DFT results

With MACE-MPA-0 (machine-learned potential), we obtain for ordered Mg0.75Zn0.25O (space group Imm2) (+1% uniaxial strain parallel to [100]) an E_strain of 0.267 meV per atom and a uniaxial stress (tension positive) of 0.738 GPa.

Calculations on HgBa2CuO4 (space group P4/mmm) (+1% uniaxial strain parallel to [100]) with PBEsol (remark: doubtful) yield an average lateral strain of -0.323 %.

Calculations on ordered Ta0.5Nb0.5P (space group Cm) with r2SCAN+rVV10 yield an electronic DOS in a window of about ±0.2 eV centered on the Fermi energy of 0.160 states/eV per atom.

With SevenNet-l3i5 (machine-learned potential), we obtain for BiSbTe3 (space group C2) (remark: doubtful: it relaxed to a cell whose proportions differ from the given one's by over 8%) a K0 of 11 GPa.

With PBE, we obtain for Ga2AlAs3 (space group Cm) (-0.5% uniaxial strain parallel to [100]) a d_max from As to its first coordination shell of 2.501 Å and an average lateral strain of 0.117 %.

With PBE, we obtain for TaNbRu5Ir (space group Pmm2) a volume of 15 Å3/atom.

With r2SCAN+rVV10, we obtain for ordered MoSe0.5Te1.5 (space group P3m1) (+2% uniaxial strain parallel to [11-20]) a calculated minimum direct band gap of 0.778 eV.

With LDA, we obtain for Heusler TiCo2Sn (remark: doubtful: the smearing may have much effect on the result) a net magnetization of 0.4 μB per atom. Experiment gives TiCo2Sn (Fm-3m) a saturation moment per atom of 0.4925 μB (L2_1 Heusler, 5 K, SQUID magnetometry).

Calculations on YGaS2H2 (space group Pmm2) with PET-MAD-S 1.6 (machine-learned potential) yield a volume of 14 Å3/atom.

Calculations on KMgSb (space group P4/nmm) (-4.5% biaxial strain in the (001) plane) with HSE06@PBE yield a calculated bandgap of 2.1 eV.

Calculations on In3La3TlGa2 (space group P-6) with PET-OMAD-S (machine-learned potential) (remark: without LO-TO splitting) yield a top zone-centre optical mode of 200 1/cm.

With PBE+D3(BJ), we obtain for orthorhombic SiS2 (space group Ibam) an a of 5.391 Å, a lattice parameter b of 9.544 Å, a c-axis length of 5.520 Å, a theoretical density of 2.156 g/cm^3, a ⟨dNN⟩ of 2.140 Å and a d_min(Si–any atom) of 2.140 Å. In the lab, SiS2 (Ibam) shows a = 5.564 Å (structure determination, on the paper's own axes) and a density of 2020 kg/m³ (298 K).

Calculations on CuGeSeTe (space group P4/mmm) with PBEsol yield a K0 of 71 GPa.

With PBE, we obtain for MnFePdNi5 (space group Amm2) (+3% biaxial strain in the (001) plane, other dimensions held) a net magnetization of 1.2 μB per atom.

With PBEsol, we obtain for Rb2MnTe2 (space group Ibam) a largest single-site spin moment (m_max) of 4.534 μ_B.

Calculations on InGaSSe (space group P-6m2) (biaxially strained by -2% in the (0001) plane) with PBE+D3(BJ) yield an a of 3.729 Å, a c-axis length of 16.21 Å, a theoretical density of 5.028 g/cm^3, a ⟨dNN⟩ of 2.491 Å, a distance from indium to the closest atom in its first coordination shell of 2.599 Å and a d_max from In to its first coordination shell of 2.773 Å.

Calculations on an atomically thin sheet of InCl3 (keeping the InBr3 lattice) with PET-OMAD-S (machine-learned potential) (remark: without LO-TO splitting) yield a top zone-centre optical mode of 269 1/cm.

Calculations on TiVO4 (space group P21/c) (-2.4% uniaxial strain along [100], other dimensions held) with PBE yield a net magnetization of 0.2 μB per atom.

Calculations on hcp Cd (space group P63/mmc) with PBE+D3(BJ) yield an electronic DOS in a window of about ±0.2 eV centered on the Fermi energy of 0.226 states/eV per atom and a Fermi-surface average of vF of 14.01 10⁵ m/s.

Calculations on ordered Si2.5Ge0.5N4 (space group Pm) (+2.4% uniaxial strain parallel to [010]) with PBEsol yield a calculated minimum direct band gap of 3.861 eV.

Calculations on CdCoF4 (space group Cmmm) (non-spin-polarized) with rSCAN (remark: doubtful: it includes the strain energy of another functional's geometry) yield a total energy with respect to the ferromagnetically initialised solution of 1815 meV per Co atom.

With SevenNet-l3i5 (machine-learned potential), we obtain for wurtzite CdSe (space group P63mc) a second-order elastic constant C44 of 11.62 GPa. Experiment gives it a C44 of 13.17 GPa (hexagonal, single crystal, constant electric field).

Calculations on an atomically thin sheet of Sb2S3 (isotropic in-plane strain of -1%) with HSE06 yield an electron affinity χ of 4.5 eV.

Calculations on ordered Ge0.25Si0.75O2 (space group P-4) with PBE (remark: doubtful) yield a directional harmonic mean hole mass ⟨1/mh*⟩⁻¹ of 5.711 m0.